Calculated properties

silver aluminium selenide (space group R-3m) | HSE06 | volume per atom 23.3 Å^3/atom; vs experiment: AgAlSe2 (I-42d): volume = 23.83 Å³/atom (diffraction)
HgSe<sub>5</sub>Sn<sub>4</sub> (space group C2/m) | r2SCAN | volume per atom 26.6 Å^3/atom
AsPSe<sub>3</sub> (space group C2/m) | PET-OMat-S+D3(BJ) (machine-learned potential) | volume per atom 22.3 Å^3/atom
Mg2ZnO3 (space group Ama2) | r²SCAN+D3(BJ)-ATM | volume per atom 14.3 Å^3/atom
AsRu<sub>2</sub>S<sub>2</sub>Sb (space group P2<sub>1</sub>) | PBEsol | volume per atom 17.1 Å^3/atom
As<sub>6</sub>BGa<sub>3</sub>In<sub>6</sub>P<sub>4</sub> (space group C2) | PBEsol (remark: doubtful: it relaxed to a cell whose proportions differ from the given one's by over 8%) | volume per atom 23.7 Å^3/atom
Ca<sub>3</sub>CuNi (space group P2<sub>1</sub>/m) | PBEsol | volume per atom 24.3 Å^3/atom
Al<sub>6</sub>Nb<sub>4</sub>RhRu (space group P-3m1) | MS1 | volume per atom 15.4 Å^3/atom
TiCr3C2N2 (space group C2/m) | SevenNet-l3i5 (machine-learned potential) | volume per atom 9.2 Å^3/atom
MoN<sub>4</sub>Ti<sub>4</sub> (space group I4/m) | PET-MAD-S 1.6 (machine-learned potential) | volume per atom 10.4 Å^3/atom
D019 Ir<sub>3</sub>W | HSE06 | volume per atom 14.2 Å^3/atom; vs experiment: volume = 14.35 Å³/atom (diffraction)
CdCuY (space group P-62m) | LDA | volume per atom 19.4 Å^3/atom
Cu<sub>2</sub>Ir<sub>2</sub>O<sub>3</sub>S<sub>3</sub> (space group Cm) | SevenNet-l3i5 (machine-learned potential) | volume per atom 15.3 Å^3/atom
PtS2 (space group P63mc) | rev-vdW-DF2 | volume per atom 19.2 Å^3/atom; vs experiment: PtS2 (P-3m1): volume = 18.26 Å³/atom (diffraction)
AlMoTaTi (space group P4mm) | PET-MAD-S 1.6 (machine-learned potential) | volume per atom 16.4 Å^3/atom
KBr3 (space group P-1) | LDA | volume per atom 32.5 Å^3/atom